Task: estimate the harmonic phonons (r2SCAN, with PBEsol's Born charges) result for gadolinium scandate [No. 185].
Answer: lowest optical phonon at Γ (negative if imaginary) by r2SCAN 72 cm⁻¹, highest phonon at Γ without the LO shift by r2SCAN 701 cm⁻¹, lowest phonon among the waves that double the cell (negative if imaginary) by r2SCAN 48 cm⁻¹, most imaginary phonon (negative, or 0 if there is none) by r2SCAN 0 cm⁻¹, top of the phonon spectrum by r2SCAN 704 cm⁻¹ and mean phonon frequency by r2SCAN 331 cm⁻¹
Experiment gives GdScO3 (Pnma) a highest zone-centre phonon of 669 cm⁻¹ (single crystal, polarized Raman scattering at room temperature).

Q: What does r2SCAN with independent particles and HSE06's gap, at long wavelengths give for Ba2La2Se5 [Cmce]?
A: The long-wave birefringence by independent particles is 0.040 and the long-wave refractive index by independent particles is 2.53.

Q: What does DFT-r2SCAN give for SrRhP [No. 198]?
A: The energy of formation is -1.16 eV per atom.

Task: estimate the DFT-r2SCAN result for Li8CdTl3 [No. 8].
Answer: energy of formation -0.26 eV per atom

Task: estimate the DFT-r2SCAN result for the (110) facet of Nb5Bi [No. 65].
Answer: work function 4.24 eV

Q: What does r2SCAN+D4 give for ScTe5 [No. 63]?
A: The energy of formation is -0.54 eV per atom.

Task: estimate the DFT-PBEsol result for ScPtAl [No. 189].
Answer: density 8.58 g/cm³, energy above competing phases 24 meV/atom and states at Fermi level 0.77 per eV per atom

Q: What does HSEsol, of the electrons alone, at long wavelengths give for InAlO3 [No. 194]?
A: The birefringence is 0.068 and the refractive index is 1.870.

Task: estimate the DFT-r2SCAN result for Ag2NiO2 [No. 12].
Answer: calculated band gap 0.00 eV
As measured, Ag2NiO2 (C2/m) has a band gap of 0 eV (a metal, no gap).

Q: What does DFT-r2SCAN give for the (0001) facet of Ni3InGa2 [No. 191] (spin-unpolarized)?
A: The surface energy is 1.48 J/m².

Q: What does a photodiode's simulation (drift-diffusion, with HSE06's gap and AMSET on r2SCAN's bands) give for AgCdAlTe3 [No. 21] (wavelength: 355, thickness: 2000, diameter: 50, bias: 3, gap: HSE06, bands: semilocal)?
A: The photodiode bandwidth is 12.61 GHz, the quantum efficiency at 355 nm is 100 %, the bandwidth-efficiency product is 12.61 GHz and the saturation current density is 508.9 A/cm².

Q: What does DFT-r2SCAN give for the (100) facet of orthorhombic perovskite SrOsO3?
A: The surface energy is 1.25 J/m².

Task: estimate the a model fitted to full electron-phonon transport (PBEsol, on bands fitted to HSE06's, with spin-orbit coupling) result for MgMoN2 [No. 194].
Answer: best power factor with electrons, as a mean over directions, by a model fitted to full matrix elements 53 μW/(cm K²)

Task: estimate the DFT-HSE06 result for calcium orthogermanate [No. 74].
Answer: calculated least direct gap 4.91 eV

Q: What does DFT-r2SCAN give for BaNi2Si2 [No. 139]?
A: The energy of formation is -0.52 eV per atom.

Q: What does HSE06 with spin-orbit coupling give for GaGeS [R-3m]?
A: The inversion energy by HSE06 (negative if inverted) is 0.58 eV, the band gap by HSE06 with spin-orbit coupling is 0.58 eV and the topological band gap by HSE06 is 0.00 eV.